DFT results

1. Ba-Ca compound Ba₂Ca₇ [P-31m, No. 162], (10-11)-oriented surface, d_slab = 10.1 Å: DFT (PBEsol) vacuum work function 2.50 eV
2. Sc2CuSe [P21/m], S substituting for Se, 1 in 8: HSEsol DOS within ~0.4 eV of EF 0.458 states/eV per atom
3. ordered In₀.₁Ga₀.₁Al₀.₈N [P4/m, No. 83]: HSE06 hybrid DFT calculated band gap Eg 4.19 eV
4. V-Ni compound VNi₈ [I4/mmm, No. 139], (1 1 0)-oriented surface, d_slab = 10.4 Å: MACE-MPA-0 (machine-learned potential) surface energy 2.60 J/m²
5. In5Ga2Sn4 [C2/m], neutral Ga vacancy, 33-atom cell: r2SCAN meta-GGA DOS within ~0.4 eV of EF 0.450 states/eV per atom
6. Heusler-type Mn₃Si: PET-OMat-S (machine-learned potential) atomic volume 11.1 Å³/atom [lab value: volume = 11.71 Å³/atom (diffraction)]
7. Ir-Co-Al compound IrCo₂Al₄ [R-3m, No. 166], (0001)-oriented surface, d_slab = 12.9 Å: rev-vdW-DF2 calculated band gap Eg 0.00 eV
8. Ca-Sc-Pd compound CaSc₂Pd₂ [P4/mbm, No. 127]: r2SCAN meta-GGA atomic volume 21.2 Å³/atom
9. ordered MnGa₀.₂₅Al₀.₇₅ [Pmmm, No. 47]: HSE06 hybrid DFT DOS within ~0.4 eV of EF 0.381 states/eV per atom, electron spin polarization in an energy window around EF -43.91 %, largest local magnetic moment (spin contribution) 3.760 Bohr magnetons
10. Ga3Al2P3Sb2 [R3m], (11-20) surface, 8.1 Å film: r2SCAN meta-GGA electron affinity (EA) 4.05 eV
11. Be₂₅As₂Te₂₇ [R3m, No. 160], dopants far apart: MACE-MPA-0+D3(BJ) (machine-learned potential) (remark: doubtful: the cell, or its vacuum, may be too small for this result) pair interaction energy (negative = attractive) 0.097 eV
12. Ru-Pt-Ni compound Ru₃Pt₂Ni [P3m1, No. 156], (11-20)-oriented surface, d_slab = 6.8 Å: DFT (PBEsol) mean nearest-neighbor separation 2.508 Å, distance between the top and bottom atomic planes of the slab 5.427 Å, minimum nearest-neighbour distance 2.371 Å
13. Mg4In4Sn [I4/mmm]: MACE-MPA-0 (machine-learned potential) C44 9.18 GPa, ν (Hill average) 0.400, polycrystalline longitudinal elastic wave velocity vl 3.142 km s⁻¹, transverse acoustic velocity vT in polycrystalline form 1.282 km s⁻¹, Debye characteristic temperature from elastic data 148.9 K
14. Al₂SiTe [I-42d, No. 122]: HSE06 hybrid DFT Hill shear modulus 33.07 GPa, E_VRH 83.49 GPa, C11 88.62 GPa, C12 43.27 GPa, C13 42.57 GPa, C33 93.04 GPa
15. Sc2Ir6B [Fm-3m], (111) surface, 13.8 Å film: HSE06 hybrid DFT vacuum work function 5.22 eV
16. Nb-Co-Cu compound NbCo₄Cu [F-43m, No. 216], neutral Co antisite on the Nb site (Co_Nb), 24-site supercell: DFT-LDA DOS within ~0.4 eV of EF 1.428 states/eV per atom, electron spin polarization in an energy window around EF -45.13 %, cell spin magnetic moment 17.55 Bohr magnetons, largest local magnetic moment (spin contribution) 1.886 Bohr magnetons
17. CuSbSe(0 1 0) surface [Pnma, No. 62], d_slab = 4.1 Å: MACE-MPA-0 (machine-learned potential) surface energy 0.28 J/m²
18. Mg-Ga compound Mg₂Ga [P-62m, No. 189], (10-10)-oriented surface, d_slab = 13.4 Å: r2SCAN meta-GGA surface energy 0.82 J/m²
19. SrScAgTe3 [P21/m], Cd substituting for Ag, 1 in 4: r2SCAN+D3(BJ) substitution energy E_sub 0.50 eV
20. Zr-Ru-Fe compound Zr₅RuFe₄ [P4/mmm, No. 123], (1 1 0)-oriented surface, d_slab = 6.7 Å: DFT (PBEsol) vacuum work function 4.21 eV
21. KCu2NbSe4 [Pm], Sb substituting for Se (next to 1 Cu and 1 Nb), 1 in 16: PBE0 calculated maximum gap around the Fermi energy 1.722 eV, calculated HOMO-LUMO energy gap ΔEHL 1.722 eV, cell spin magnetic moment 1 Bohr magnetons, largest local magnetic moment (spin contribution) 0.439 Bohr magnetons
22. copper iron selenide CuFeSe₂ [P-42m, No. 111], neutral vacancy on the Cu sublattice (V_Cu) (6-fold site), 32-site supercell: r2SCAN meta-GGA DOS within ~0.4 eV of EF 0.400 states/eV per atom, cell spin magnetic moment 0.000 Bohr magnetons, largest local magnetic moment (spin contribution) 3.413 Bohr magnetons
23. Sr-Co-Al compound SrCo₂Al₉ [P6/mmm, No. 191]: PBEsol+DMFT largest screened d-shell local moment in the paramagnetic phase 0.035 Bohr magnetons, largest instantaneous d-shell moment m_inst 1.285 Bohr magnetons
24. indium sulfide In₃S₄ [I4₁/amd, No. 141]: GAM DOS within ~0.4 eV of EF 0.353 states/eV per atom
25. Cu7Al6 [R-3m], (10-11) surface, 8.3 Å film: HSE06 hybrid DFT calculated band gap Eg 0.00 eV
26. hafnium titanium indium nitride HfTiInN [P-3m1, No. 164], neutral vacancy on the N sublattice (V_N) (next to 6 Ti), 32-atom host supercell, chemical potentials taken from the elemental phases: N12 (remark: doubtful: it includes the strain energy of another functional's geometry) formation enthalpy 4.33 eV
27. cesium gold copper selenide Cs₂AuCuSe₂ [C2/m, No. 12], neutral O in an interstitial position (Oᵢ), 36-site supercell: DFT (PBEsol) maximum host-atom displacement 0.291 Å
28. Ti-Au-Zn compound TiAu₃Zn₂ [P4/mmm, No. 123], Li replacing Zn (Li_Zn), sublattice concentration 1/8: DFT-LDA DOS within ~0.4 eV of EF 0.594 states/eV per atom, electron spin polarization in an energy window around EF 3.45 %, cell spin magnetic moment 2.503 Bohr magnetons, largest local magnetic moment (spin contribution) 0.577 Bohr magnetons
29. Zr-Pd-Zn compound ZrPd₅Zn₄ [P4/mmm, No. 123], (1 1 0)-oriented surface, d_slab = 8.5 Å: HSEsol vacuum work function 4.42 eV
30. yttrium rhodium arsenide Y₂Rh₅As₂ [P4/mmm, No. 123], Ag replacing Rh (Ag_Rh) (14-fold site), sublattice concentration 1/20: DFT (PBEsol) DOS within ~0.4 eV of EF 0.477 states/eV per atom
31. Ga3Al2AsP3Sb [C2]: MACE-MPA-0+D3(BJ) (machine-learned potential) atomic volume 22.2 Å³/atom
32. BaTe [Pm-3m], neutral Te interstitial, 32-atom cell: r2SCAN meta-GGA maximum host-atom displacement 0.800 Å